PBE0 gives alpha-alumina a formation energy of -3.17 eV atom⁻¹. Experimentally, it has a formation enthalpy of -1675 kJ/mol (298.15 K).

r²SCAN predicts that tetragonal ScFe2Si2 [I4/mmm, No. 139] has a modulus of elasticity in shear of 63 GPa and an E of 163 GPa.

r²SCAN predicts that cubic PdPbSi [P2_13, No. 198] has a density of 8.81 g/cm^3, an E_compound − E_competing phases of 255 meV per atom, a cohesive energy per atom of 3.94 eV atom⁻¹ and a Fermi-level density of states of 0.44 per eV per atom.

HSE predicts that orthorhombic MgB7 (magnesium heptaboride) [Imma, No. 74] has a calculated energy band gap of 2.15 eV. Measurements on it find a band gap of 1.9 eV (single crystal, UV-vis spectroscopy).

r²SCAN predicts that a (001)-oriented orthorhombic Fe5Al6 surface [Immm, No. 71] has a work function φ of 4.41 eV.

revTPSS predicts that hexagonal ScAu2Al [P6_3/mmc, No. 194] has a net magnetic moment μ of 0.00 μ_B/atom.

the study of doping limits (r2SCAN+rVV10, against HSE06's band edges) predicts that Ba2BiTaO6 [R-3] has a VBM-referenced Fermi energy at the hole-doping limit of 0.53 eV.

r2SCAN+rVV10 predicts that tetragonal NaOH (sodium hydroxide) [P4/nmm, No. 129] has a volume per atom of 10.1 Å^3/atom. In experiments on NaOH (P21/m), the volume is 10.98 Å³/atom (diffraction).

r²SCAN gives orthorhombic Nb4AlC2 [Cmcm, No. 63] an incompressibility of 215 GPa.

r²SCAN predicts that a neutral N vacancy in Sc3ZrN3 [I-43m] (N-rich) has a defect formation energy of 4.75 eV.

r2SCAN+rVV10 predicts that the (100) surface plane of monoclinic Se2O5 (diselenium pentoxide) [P2_1/c, No. 14] has a surface energy per unit area of 0.13 J/m².

r²SCAN predicts that monoclinic NaGe2 [C2/m, No. 12] has a calculated smallest direct gap of 0.15 eV.

HSE predicts that monoclinic Cs2TeCl2F4 [C2/c, No. 15] has a calculated energy band gap of 4.52 eV.

r2SCAN+rVV10 gives orthorhombic Sr3Au2Zn3 [Cmcm, No. 63] an elongation of the equilibrium crystal shape of 1.09, a particle flatness (Wulff model) of 1.11, a fractional area of the dominant set of symmetry-equivalent faces on the Wulff polyhedron of 19 %, a weighted surface energy γ̄ (Wulff shape) of 0.78 J/m², a 5 nm particle formation energy of -0.325 eV atom⁻¹ and a sphericity of the equilibrium crystal shape of 0.95.

r²SCAN gives the (010) surface of Sr15PdSn8O32 [Pm] a surface energy per unit area of 1.05 J/m².

G₀W₀@r2SCAN, with the vacuum from r2SCAN predicts that the (104) surface of LiBa3TeF5 [P4/nmm] has an ionisation energy of the most stable surface (G₀W₀) of 5.28 eV and a G0W0 electron affinity of 0.67 eV.

DD-r2SCANH with spin-orbit coupling predicts that monoclinic La2N2S [C2/c, No. 15] has a DD-r2SCANH minimum direct gap minus fundamental gap of 0.13 eV.

r2SCAN+rVV10 predicts that monoclinic Ag2HgGeTe3S [Cm, No. 8] has a modulus of elasticity in shear of 12 GPa and an E of 32 GPa.

GGA-PBEsol gives cubic KBaBiZrO6 [F-43m, No. 216] a density of 6.55 g/cm^3 and an E_compound − E_competing phases of 3 meV per atom.

GGA-PBEsol gives a (110)-oriented cubic Ti9Pt7N2 surface [Pm-3m, No. 221] a surface energy per unit area of 2.35 J/m².

r²SCAN gives rhombohedral Ba8As3Te3 [R3, No. 146] (remark: the magnetic order is undecided) a net magnetic moment μ of 0.04 μ_B/atom.

r2SCAN+rVV10 gives tetragonal HgSc2SnS6 [I4_1/amd, No. 141] a density of 4.33 g/cm^3, an E_compound − E_competing phases of 45 meV per atom and a cohesive energy per atom of 4.38 eV atom⁻¹.

r²SCAN predicts that Nb2HgC [P-3m1] has a volume per atom of 15.8 Å^3/atom.

r2SCAN+rVV10 predicts that monoclinic Na5VWSe8 [C2, No. 5] has an incompressibility of 18 GPa.